Simulation summary

compound; space group; system; lab value; method; remark; result
cubic antiperovskite Ca3AuN; -; under uniaxial strain of +1.2% in the [001] direction; -; GGA-PBEsol; -; minimum optical phonon frequency ω_min at the Γ point (imaginary modes negative) 68.15 cm-1
Ca2CrN2; C2/m; -; -; MACE-MPA-0 (machine-learned potential); without LO-TO splitting; highest-frequency Γ mode without LO–TO splitting 644 cm-1
NaScSe2; P-3m1; -; -; DD-PBE0; -; calculated band-gap energy 2.10 eV
Pt6SiGe3; C2/m; -; -; PET-OMat-S (machine-learned potential); -; E_f -0.48 eV per atom
CuAu-ordered GaAlAs2; P-4m2; -2.25% biaxial strain in the (100) plane; -; DFT-LDA; -; volume per atom 21.9 Å^3/atom
CsRbCdZn2O4; Cm; -; -; r²SCAN; doubtful; hole effective mass (harmonic mean over directions) 1.822 m0
Ruddlesden-Popper Sr2TiO4; I4/mmm; +1.5% equibiaxial strain in (110); unstrained Sr2TiO4 (I4/mmm): highest zone-centre phonon 578 cm⁻¹ (powder, Raman); PET-OMAD-S (machine-learned potential); without LO-TO splitting; highest-frequency Γ mode without LO–TO splitting 535 cm-1
SnSi2Ge3; P3m1; -; -; PET-OMat-S (machine-learned potential); -; minimum optical phonon frequency ω_min at the Γ point (imaginary modes negative) 48.37 cm-1
Hf3TiBi2P2; P3m1; -; -; r²SCAN; -; E_f -0.90 eV per atom
Rh2InSn3; Fmm2; -; -; HSE; -; "density of electronic states g(E) within roughly 0.4 eV on either side of the Fermi level 0.360 states/eV per atom; highest zone-center phonon frequency of the computed cell 231.8 cm-1; energy of mixing ΔE_mix (reference states: RhSn2 and RhIn2, both in space group I4/mcm) -1.148 meV per atom"
MgGeO3; R32; -; -; DFT-LDA; -; minimum optical phonon frequency ω_min at the Γ point (imaginary modes negative) 218.4 cm-1
ZrTaNb; I4mm; -; -; HSE; -; Debye temperature ΘD from the average sound velocity 263.4 K
In2GaAsSb2; P3m1; -; -; MACE-MPA-0 (machine-learned potential); -; E_f -0.16 eV per atom
LiVPd2; P4/mmm; -; -; HSE; without LO-TO splitting; highest-frequency Γ mode without LO–TO splitting 403 cm-1
cubic double perovskite Sr2MnWO6; Fm-3m; -; -; HSE12s; -; net spin moment 0.50 μB per atom
ZrNi4Ga; F-43m; -; -; PET-OMat-S (machine-learned potential); without LO-TO splitting; highest-frequency Γ mode without LO–TO splitting 374 cm-1
Li7O2I3; I4/mmm; -; -; DFT-LDA; doubtful; electron effective mass m* 0.89 m0
Ti5Pd; Cmmm; -; -; GGA-PBEsol; -; E_f -0.20 eV per atom
Cu4Zn2Si2Se5S3; P1; -; -; evGW0@r²SCAN; -; calculated band-gap energy 1.85 eV
ZrNb2C2; Immm; -; -; r²SCAN; -; E_f -0.79 eV per atom
TaRh2Al; P4/mmm; -; -; GGA-PBEsol; -; density of electronic states g(E) within roughly 0.4 eV on either side of the Fermi level 0.507 states/eV per atom
HfTi5Mo2Ga4; C2/m; -; -; HSE; -; density of electronic states g(E) within roughly 0.4 eV on either side of the Fermi level 0.343 states/eV per atom
ScPdSi; P-62m; -; -; r²SCAN; -; "phonon-limited in-plane resistivity ρab at 300 K 52.85 μΩ·cm; ρph(300 K) along c 22.37 μΩ·cm; e-ph coupling constant 0.463; electron mean free path λ (300 K) 4.413 nm"
Li2InAlSe2S2; C2; -; -; HSE; -; "density 3.462 g/cm³; average nearest-neighbour interatomic distance 2.367 Å; a 12.97 Å; b lattice parameter 5.556 Å; c lattice constant 5.540 Å; cell angle beta (conventional cell) 114.8 degrees"
BaMo2O4; Imma; -; -; rSCAN; -; highest spin magnetic moment among all atomic sites 2.351 Bohr magnetons
HfNiSi2; Pmn2_1; -; -; r²SCAN; -; density of electronic states g(E) within roughly 0.2 eV on either side of the Fermi level 0.254 states/eV per atom
AgCuF6; R-3; +2.4% equibiaxial strain in (11-20); -; TASK; -; highest spin magnetic moment among all atomic sites 0.908 Bohr magnetons
Pd2PtSn; P4/mmm; -; -; HSE12s; -; calculated band-gap energy 0.00 eV
Li2RbPSe2S2; Fmm2; -; -; TPSSh; -; calculated band-gap energy 2.77 eV
ScInN2; P4/nmm; +1.5% equibiaxial strain in (001); -; r²SCAN; -; out-of-plane strain ε⊥ for the (001) orientation -1.204 %
HfRuCoGa; F-43m; -; -; r²SCAN; -; volume per atom 14.3 Å^3/atom
InAlP2; P-4m2; -; -; SevenNet-0 (machine-learned potential); without LO-TO splitting; highest-frequency Γ mode without LO–TO splitting 391 cm-1